DFT results

Within r²SCAN, NiAs-type PtBi is found to have a resistivity ρ at 300 K of 11.7 μΩ-cm.
Within GGA-PBEsol, Ti2AlC MAX phase in P63/mmc is found to have a resistivity ρ at 300 K of 11.3 μΩ-cm. Measurements on it find a resistivity of 40 μΩ cm (ceramic).
Within r²SCAN, MgIr2Al in P4/mmm, no. 123 is found to have a resistivity ρ at 300 K of 2.1 μΩ-cm.
Within r²SCAN, Pt3Be in P4/mmm, no. 123 is found to have a resistivity ρ at 300 K of 9.0 μΩ-cm.
LiNiGe in P4/nmm, no. 129 was studied in GGA-PBEsol, where its resistivity ρ at 300 K equals 19.9 μΩ-cm.
Within r²SCAN, BaRh2GeAs in I4mm, no. 107 is found to have a resistivity ρ at 300 K of 38.8 μΩ-cm.
Within r²SCAN, CdI2-type TiTe2 is found to have a resistivity ρ at 300 K of 88.2 μΩ-cm. Experiment gives it a resistivity of 439 μΩ cm (single crystal, 295 K).
Pd3Be5 in P4/mmm, no. 123 was studied in r²SCAN, where its resistivity ρ at 300 K equals 13.1 μΩ-cm.
Within r²SCAN, K5H2 in R-3m, no. 166 is found to have a resistivity ρ at 300 K of 8.1 μΩ-cm.
Within GGA-PBEsol, KCo2As2 in I4/mmm, no. 139 is found to have a resistivity ρ at 300 K of 23.5 μΩ-cm.
ZrRu3C in Pm-3m, no. 221 was studied in GGA-PBEsol, where its resistivity ρ at 300 K equals 10.2 μΩ-cm.
W-phase YMgZn2 was studied in GGA-PBEsol, where its resistivity ρ at 300 K equals 11.7 μΩ-cm.
CaYCdTl in F-43m, no. 216 was studied in GGA-PBEsol, where its resistivity ρ at 300 K equals 18.0 μΩ-cm.
Within r²SCAN, CaRhIn5 in P4/mmm, no. 123 is found to have a resistivity ρ at 300 K of 16.0 μΩ-cm.
SrAg in Cmcm, no. 63 was studied in GGA-PBEsol, where its resistivity ρ at 300 K equals 11.4 μΩ-cm.
ThRuSb in P-62m was studied in GGA-PBEsol, where its resistivity ρ at 300 K equals 148.1 μΩ-cm.
Within GGA-PBEsol, YbRu2As2 in I4/mmm is found to have a resistivity ρ at 300 K of 17.4 μΩ-cm.
Th3IrZn3Ga2 in P-62m, no. 189 was studied in GGA-PBEsol, where its resistivity ρ at 300 K equals 82.3 μΩ-cm.
Within r²SCAN, YCu2Si2 in I4/mmm, no. 139 is found to have a resistivity ρ at 300 K of 9.7 μΩ-cm.
Within r²SCAN, SrPd3In2 in P6mm is found to have a resistivity ρ at 300 K of 9.2 μΩ-cm.
NiPdZn2 in P4/mmm was studied in r²SCAN, where its resistivity ρ at 300 K equals 4.6 μΩ-cm.
rock-salt YBi in Fm-3m, no. 225 was studied in GGA-PBEsol, where its resistivity ρ at 300 K equals 20.4 μΩ-cm. Experimentally, it has a resistivity of 20 μΩ cm (single crystal, 300 K, four-probe).
Within r²SCAN, LuCo2B2 in I4/mmm, no. 139 is found to have a resistivity ρ at 300 K of 12.3 μΩ-cm.
Rh3In in P63/mmc was studied in r²SCAN, where its resistivity ρ at 300 K equals 18.9 μΩ-cm.